DFT results

vdW-DF2 gives MgCo2Zn3SnSi [P3m1] (1 + 1 superlattice) a calculated band gap E_g of 0.0 eV.
GW (G0W0@PBEsol) predicts that SnSe [P21/m] has a calculated band gap E_g of 0.5 eV. Experimentally, SnSe (Pnma) has a band gap of 0.9 eV (approximate).
LDA predicts that TiCoRhSi [Cmme] (1 + 1 superlattice) has a calculated band gap E_g of 0.0 eV.
SCAN gives RhSnPb [Cmce] (1 + 1 superlattice) a calculated band gap E_g of 0.0 eV.
HSE06+D3(BJ) gives ZrSnS₂TeSe [Pm] ((2,2) superlattice) a calculated band gap E_g of 0.0 eV.
HSE06 gives Mo₂Ag₂CuAl₃ [P4mm] a calculated band gap E_g of 0.0 eV.
PBEsol predicts that L12 VCo₃ has a calculated band gap E_g of 0.0 eV.
QSGW predicts that beta-cristobalite-type germanium(IV) oxide [I4̄2d] has a calculated band gap E_g of 8.6 eV. Experimentally, GeO2 (rutile, P42/mnm) has a band gap of 4.68 eV (10 K, optical absorption).
HSE06 predicts that AlGaSnBi2 [P4/nmm] (1 + 1 superlattice) has a calculated band gap E_g of 0.0 eV.
HISS predicts that CaCdGa₃ [I4̄m2] has a calculated band gap E_g of 0.0 eV.
HSE06 gives YbPtSb [F4̄3m] a calculated band gap E_g of 0.0 eV.
evGW@r²SCAN predicts that Zn₂SnGeAs₄ [I4̄] ((1,1) superlattice) (remark: doubtful: a label or description may not fit the structure that was computed) has a calculated band gap E_g of 0.9 eV.
PBEsol gives MnCoN₂ [P4̄m2] ((4,4) superlattice) a calculated band gap E_g of 0.0 eV.
r2SCAN predicts that Zn₂Cd₂S₂SeTe [C2] ((1,1) superlattice) has a calculated band gap E_g of 1.5 eV.
HSE06 gives CuRuAl2 [P4/mmm] (2 + 2 superlattice) a calculated band gap E_g of 0.0 eV.
DD-r²SCANH gives Cs₂MnCdBr₆ [P6̄m2] ((2,2) superlattice) (remark: not the ground state) a calculated band gap E_g of 5.4 eV.